A two-dimensional crystal of ordered Hf0.25Zr0.5Ti0.25Se2 (P2/m) (1 ML) was studied in r2SCAN+D3(BJ), where its ionization energy equals 5.78 eV. Within LDA, a neutral tin-on-selenium antisite (Sn_Se) (next to 3 Sn) in ordered Sn0.5Ge0.5Se2 (P-3m1) (24-atom cell, chemical potentials of the pure elements) (remark: doubtful: it includes the strain energy of another functional's geometry) is found to have a formation energy of 0.00 eV. The (010) surface plane of Hf4CN (Cmmm) (d_slab = 7.5 Å) was studied in PBE, where its E_vac − EF equals 3.37 eV. Within PBEsol+D3(BJ), a neutral arsenic-on-gallium antisite (As_Ga) (site 3 of 3) in ordered Ga0.5Al0.5As (Cm) (36-atom cell, chemical potentials of the pure elements) (remark: doubtful: it includes the strain energy of another functional's geometry) is found to have a formation energy of 2.00 eV. Within HSE06, a sheet of BiSbSe2Te (R-3m) (1 layer) (remark: doubtful) is found to have an ionization energy of 5.98 eV. Within PBE, the (110) surface plane of tetrataenite (FeNi) (d_slab = 5.2 Å) is found to have a mean density of states in a window of roughly ±0.2 eV centred on EF of 0.966 states/eV per atom, a spin polarization near the Fermi level of -65.75 % and a maximum spin magnetic moment on a single atom of 2.929 μB. Within PBE, the (110) surface plane of Mo (d_slab = 11.2 Å) is found to have a specific surface energy of 2.84 J m⁻². In the lab, Mo (Im-3m) shows a mean surface energy of 1.96 J/m² (solid-vapor, at the melting point). TlGaTe2 (I4/mcm) was studied in LAK, where its calculated smallest direct gap equals 0.791 eV. Within PBEsol, the (001) surface of beta-FeB (Pnma) (4.0 Å film) (remark: doubtful: it includes the strain energy of another functional's geometry) is found to have a specific surface energy of 3.43 J m⁻². Within PBEsol, ZnAs2 (I4122) is found to have a unit cell dimension a of 7.564 Å, a lattice constant c of 4.360 Å, a crystal density of 5.731 g cm⁻³, a nearest-neighbor distance averaged over all atoms of 2.471 Å and a Zn–neighbour distance averaged over the 4 closest atoms of 2.523 Å. Experiment gives ZnAs2 (orthorhombic) a density of 5.08 g/cm³. Sn2Si5C (P-42m) was studied in PBE (remark: doubtful: the cell and its end members may not have kept one structure), where its excess enthalpy over a mechanical mixture of P-43m Sn3Si5 and P-43m Si5C3 equals 233.9 meV atom⁻¹. Within PBEsol, ScVSi2 (Pmn21) (remark: doubtful: it includes the strain energy of another functional's geometry) is found to have a ΔEf of -0.66 eV atom⁻¹. KH2OBr2Cl (Pc) was studied in PBEsol (remark: doubtful: the cell and its end members may not have kept one structure), where its excess enthalpy over a mechanical mixture of Pc KH2OBr3 and Pc KH2OCl3 equals 29.73 meV atom⁻¹. CdZnMo2O8 (P2) was studied in PBE, where its average electron effective mass equals 1.53 mₑ. Within RPBE, a two-dimensional crystal of orthorhombic GeSe (1 ML) is found to have an ionization energy of 4.39 eV. In experiments on GeSe (orthorhombic (GeS-type, Pnma)), the ionisation energy is 5.47 eV (photoemission). Within PET-OMAD-S (machine-learned potential), K2Au3 (Immm) is found to have a ΔEf of -0.24 eV atom⁻¹. Within r2SCAN, ReW2O9 (P-3m1) is found to have a mean density of states in a window of roughly ±0.4 eV centred on EF of 0.144 states/eV per atom. Within MACE-MPA-0 (machine-learned potential), a two-dimensional crystal of Mg4CaZnCl12 is found to have an E_mix (reference: Mg2CaCl6 and Mg2ZnCl6 sheets of the same type) of 3.815 meV atom⁻¹. TiTaO4 (Cmmm) was studied in optB88-vdW, where its mean density of states in a window of roughly ±0.4 eV centred on EF equals 0.494 states/eV per atom, its spin polarization near the Fermi level equals 40.84 % and its maximum spin magnetic moment on a single atom equals 0.447 μB. NiPtTe4 (C2/m) was studied in PBE+D3(BJ), where its Ni–neighbour distance averaged over the 6 closest atoms equals 2.603 Å and its Pt–neighbour distance averaged over the 6 closest atoms equals 2.687 Å. Within PBEsol, the (010) surface of HfTiO4 (P21212) (5.1 Å film) is found to have an ionization energy of 6.77 eV. A two-dimensional crystal of SnO (Pmn21) (4-layer stack) was studied in optB86b-vdW, where its CBM depth below vacuum equals 3.53 eV. As measured, SnO (P4/nmm) has an electron affinity of 3.8 eV (printed film about 4 nm thick, UPS). Within r2SCAN, the (10-10) surface plane of Be2GaTi3 (P-3m1) (d_slab = 11.0 Å) is found to have a mean density of states in a window of roughly ±0.2 eV centred on EF of 0.972 states/eV per atom. Within PET-MAD-S 1.6 (machine-learned potential), molybdenum at the niobium position (Mo_Nb) in K2NbBiO6 (Fm-3m) (1 in every 4 substituted) is found to have a ΔE_sub of 2.45 eV. MnS (Fm-3m) was studied in r2SCAN, where its mean density of states in a window of roughly ±0.4 eV centred on EF equals 0.125 states/eV per atom, its spin polarization near the Fermi level equals 16.99 % and its maximum spin magnetic moment on a single atom equals 4.459 μB. Experiment gives MnS (α, Fm-3m) an ordered moment of 5 μB (for Mn, 4.2 K). The (100) surface plane of PtPdGeSi (Pmn21) (d_slab = 7.1 Å) was studied in MACE-MPA-0 (machine-learned potential), where its specific surface energy equals 1.22 J m⁻². Nb substituting for Zr in ZrTiCoSi2 (I-4m2) (1 in 5) was studied in PBEsol, where its unit cell dimension a equals 3.719 Å, its lattice constant c equals 10.69 Å, its average of the 16 shortest interatomic distances from the doping site equals 3.055 Å and its relative change in volume per atom equals -1.131 %. Zn4S3Se (P3m1) was studied in HSE06@PBE, where its calculated smallest direct gap equals 2.928 eV. Sn2TiSiO8 (Immm) was studied in SevenNet-l3i5 (machine-learned potential), where its transverse elastic wave velocity in the polycrystal equals 4.225 km s⁻¹ and its elastic Debye temperature θD equals 631.8 K. Within revPBE, a film, in (10-10) orientation, of PtSb (thickness ≈ 11 Å) is found to have a mean density of states in a window of roughly ±0.2 eV centred on EF of 0.485 states/eV per atom. Within r2SCAN, Hf2Ti3CN4 (R-3m) is found to have a unit cell dimension a of 3.112 Å and a lattice constant c of 37.69 Å. A neutral Zn vacancy (12-fold site) in NaZn13 (Fm-3c) (28-atom cell) was studied in PBE+D3, where its mean density of states in a window of roughly ±0.4 eV centred on EF equals 0.236 states/eV per atom.